Simulation summary

MgAlSbTe in Pmn2_1 | r2SCAN+rVV10 | net spin moment: 0.00 μB/atom
(H3O)LiSO4 in Pna2_1 | r2SCAN | rigidity modulus: 16 GPa | Young's modulus of elasticity: 41 GPa
Cs2MgCl4 in I4/mmm | r2SCAN+rVV10 | average volume per atom: 30.6 Å^3/atom; vs expt.: Cs2MgCl4 (Pnma): volume 34.72 Å³/atom (diffraction)
MnV2O3 in C2/m | r2SCAN | net spin moment: 0.00 μB/atom
Ca3Mg2Te5 in P6_3/mmc | r2SCAN+rVV10 | average volume per atom: 29.6 Å^3/atom
LiCa3RuO6 in R-3c | r2SCAN | heat of formation: -2.52 eV/atom
K2V(PO4)2 in C2/m | r2SCAN+U | average volume per atom: 14.3 Å^3/atom; vs expt.: K2V(PO4)2 (P4bm): volume 14.28 Å³/atom (diffraction)
TlSbO4 in C2/c | r2SCAN | net spin moment: 0.00 μB/atom
Ba2AgScO4 in P4/mmm | r2SCAN | net spin moment: 0.00 μB/atom
La6O8(O2) in C2/m | r2SCAN | mass density: 6.37 g/cm^3 | energy above the convex hull of competing phases: 40 meV per atom | atomisation energy per atom: 6.69 eV/atom
K2YNi4Ge4 in I4/mmm | r2SCAN+rVV10 | heat of formation: -0.39 eV/atom
AlMoO5 in C2/c | r2SCAN+U | rigidity modulus: 36 GPa | Young's modulus of elasticity: 86 GPa
Pd3Pt3GeSb2 in P-62m | LDA | net spin moment: 0.00 μB/atom
Ba8Cu4(NO4)(AsO4)7 in Pm | r2SCAN+U | rigidity modulus: 22 GPa | Young's modulus of elasticity: 60 GPa
RbVO2 in R-3m | r2SCAN | rigidity modulus: 70 GPa | Young's modulus of elasticity: 176 GPa
Ti19C16O4 in P-3m1 | r2SCAN | net spin moment: 0.00 μB/atom
ScAl7O12 in R3 | r2SCAN | rigidity modulus: 142 GPa | Young's modulus of elasticity: 357 GPa
ZnIn4Al2SiP8 in P2 | r2SCAN+rVV10 | mass density: 3.98 g/cm^3 | energy above the convex hull of competing phases: 24 meV per atom | atomisation energy per atom: 3.75 eV/atom
YRu2 in P6_3/mmc | r2SCAN | mass density: 9.14 g/cm^3 | energy above the convex hull of competing phases: -125 meV per atom | atomisation energy per atom: 5.88 eV/atom | DOS at EF: 1.03 per eV per atom
Fe8AuB8 in Immm | r2SCAN | maximum on-site magnetic moment: 2.09 μB | μ_0M_s: 1.26 T | absolute value of the spin polarization at EF: 34 % | FM stabilisation energy against the most favourable competing order: 9 meV per magnetic atom
Y3As5O12 in R3 | HSE06 | theoretical band gap Eg: 4.85 eV
Mg8Zn3GaSe12 in Cm | r2SCAN | average volume per atom: 25.4 Å^3/atom
KBaZrNbO6 in F-43m | a fit to the RPA's screening (on r2SCAN's bands) | range-separation parameter μ: 1.41 Å⁻¹
HfPd2Hg in P4/nmm | r2SCAN+rVV10 | bulk modulus B: 131 GPa